GaAgS2O8 [C2/m]; r2SCAN; atomic volume 12.3 Å³/atom
Al2ScB3N6 [Cm], point defect O_N (site 3 of 6), dopant: O, 16.7%; HSE06 (remark: doubtful); total spin moment per cell 0.040 μB; largest on-site spin moment 0.021 μB
(110) CuIrO4 surface [I4_1md], film 4.4 angstroms in thickness; LDA; DOS within ~0.2 eV of EF 1.034 states/eV per atom
MoGeSi [P4/nmm]; PET-OMat-S (machine-learned potential); C44 108.5 GPa; νH 0.226; vL (polycrystal) 6.521 km/s; shear sound speed (polycrystalline) 3.878 km/s; ΘD (elastic) 515.8 K
(010) PdRb2O2 surface [Immm], film 6.1 angstroms in thickness; HSE06; calculated lowest direct bandgap 1.217 eV
(110) AuTiZr2 surface [P4/mmm], film 8.8 angstroms in thickness; r²SCAN+SOC; DOS within ~0.2 eV of EF 1.072 states/eV per atom
Ga3ZnY2 [P3m1]; r2SCAN; DOS within ~0.2 eV of EF 0.458 states/eV per atom
W2CuLaO8 [P-1], point defect N_O (site 7 of 8), sublattice concentration 1/16; DD-RSH-CAM; calculated E_LUMO − E_HOMO 3.819 eV; total spin moment per cell 1 μB; largest on-site spin moment 0.884 μB
SnHfS4 [Pmc2_1]; HSE06+D3; atomic volume 23.4 Å³/atom
calcium metaniobate (CaNb2O6) [C2/m]; PET-MAD-S 1.6+D3(BJ) (machine-learned potential) (remark: doubtful: the cells may differ in a second way, such as a distortion that only some of them made, so their differences needn't come from the stated change); atomic volume 13.6 Å³/atom [experimental value: CaNb2O6 (Pbcn): volume 12.41 Å³/atom (diffraction)]
(001) inverse perovskite Sr3GeO surface [Pnma], film 10.6 angstroms in thickness; PBEsol+D3; IP 0.58 eV
ordered Sn0.25Ge0.25Si0.5O2 [P-4], neutral point defect Ge_Si, 24-atom supercell, referenced to the pure elements; LDA (remark: doubtful: it includes the strain energy of another functional's geometry); formation enthalpy 3.89 eV
Al4CuPd2 [P4/mmm], point defect Sn_Al, sublattice concentration 1/16; BEEF-vdW; DOS within ~0.4 eV of EF 0.288 states/eV per atom
Sc6Te2Se [C2/m], (010) surface, 3.8 Å film; PET-MAD-S 1.6 (machine-learned potential); E_surf 1.15 J m⁻²
TeI4 [P-1], Se substituting for I (1-fold site), 1 in 24; LDA (remark: doubtful: it includes the strain energy of another functional's geometry); substitution energy E_sub 1.83 eV
GaNbF6 [R-3], neutral point defect V_F, 32-atom host supercell; PBEsol; total spin moment per cell 1 μB; largest on-site spin moment 0.282 μB